Compound & Symmetry & Case & lab value & Theory & Cell volume per atom [Å^3/atom] \\
\hline
La$_{2}$InGa$_{3}$Al$_{4}$ & Amm2 & +1.6% strain applied along the [001] axis & - & DFT-r2SCAN & 21.4 \\
yttrium oxide & R-3c & - & Y2O3 (Ia-3): volume 14.87 Å³/atom (diffraction) & DFT (LDA) & 13.8 \\